DFT results

With r2SCAN+D4, we obtain for PrNi5 (space group P6/mmm) an E_form of -0.21 eV per atom. In experiments on PrNi5 (P6/mmm), the formation enthalpy is -160.6 kJ/mol (CaCu5 type).

Calculations on cesium thiocyanate (space group Pnma) with HSEsol yield a polycrystalline shear modulus G of 4.10 GPa, an aggregate Young's modulus of 11.1 GPa, an orientation-averaged Poisson's ratio of 0.356, an elastic stiffness coefficient c11 of 19.5 GPa, an elastic stiffness coefficient c12 of 6.5 GPa and an elastic stiffness coefficient c13 of 14.5 GPa.

With PET-OMATPES (a learned potential that was trained on r2SCAN), at its own relaxed structure and not DFT's, we obtain for antifluorite magnesium plumbide a volume per atom of 26.6 Å³/atom. In experiments on it, the volume is 26.62 Å³/atom (diffraction).

Calculations on half-Heusler hafnium nickel tin with B3LYP yield a computed energy band gap of 0.94 eV. When it is measured, the band gap is 0.49 eV (roughly, above 200 K, from the activation of conduction, on a single crystal).

With r2SCAN with independent particles and HSE06's gap, where absorption reaches 1 per μm, we obtain for AgSbO3 (space group Fd-3m) (on the r2SCAN structure) a computed optical band gap energy of 2.99 eV. As measured, AgSbO3 (Fd-3m) has a band gap of 2.3 eV (powder, spectroscopic ellipsometry).

With r2SCAN0, we obtain for Ba3ThSe7 (space group Imm2) a unit cell dimension a of 5.842 Å, a cell parameter along the b axis of 12.546 Å and a unit cell dimension c of 9.594 Å.

With AM05, we obtain for wurtzite gallium nitride (space group P63mc) a computed energy band gap of 1.96 eV. In the lab, it shows a band gap of 3.5 eV (wurtzite).

With r2SCAN+D4, we obtain for post-perovskite calcium iridate a volume per atom of 11.2 Å³/atom. In the lab, CaIrO3 (Cmcm) shows a volume of 11.30 Å³/atom (100 K, diffraction).

Calculations on gahnite (zinc aluminate) with vdW-DF2 (remark: without LO-TO splitting) yield an ω_max(Γ) of 729 cm⁻¹. In the lab, it shows a highest zone-centre phonon of 758 cm⁻¹ (single crystal, Raman).

Calculations on CsCl-type LaAg (space group Pm-3m) with HSE yield an E_form of -0.27 eV per atom.

With optB86b-vdW, we obtain for 2H-molybdenum diselenide a polycrystalline shear modulus G of 34.4 GPa, an aggregate Young's modulus of 83.3 GPa, an orientation-averaged Poisson's ratio of 0.213, an elastic stiffness coefficient c11 of 177 GPa, an elastic stiffness coefficient c12 of 42.1 GPa and an elastic stiffness coefficient c13 of 11.6 GPa. Experiment gives it a C11 of 191 GPa (single crystal, micro-Brillouin light scattering) and a C12 of 49 GPa (single crystal, micro-Brillouin light scattering).

With PET-OMATPES (a learned potential that was trained on r2SCAN), at its own relaxed structure and not DFT's, we obtain for delta-titanium hydride an E_form of -0.54 eV per atom. As measured, it has a formation enthalpy of -144.4 kJ/mol (powder, experimental value quoted from a compilation).

Calculations on defect chalcopyrite zinc gallium selenide with rVV10 yield a unit cell dimension a of 5.620 Å and a unit cell dimension c of 11.105 Å. When it is measured, a = 5.496, c = 10.99 Å (defect chalcopyrite, 298 K, structure assignment uncertain).

Calculations on K3Ta2AsSe11 (space group Cc) with vdW-DF-cx yield a unit cell dimension a of 14.818 Å, a cell parameter along the b axis of 12.874 Å, a unit cell dimension c of 9.844 Å and a lattice parameter β of 99.73 deg.

Calculations on rock-salt cadmium oxide with PET-MAD (a learned potential that was trained on r2SCAN), at its own relaxed structure and not DFT's yield a volume per atom of 13.0 Å³/atom. Experimentally, CdO (Fm-3m) has a volume of 12.95 Å³/atom (diffraction).

With OFR2, we obtain for linnaeite (tricobalt tetrasulfide) a spin moment per Co atom of 1.45 μB.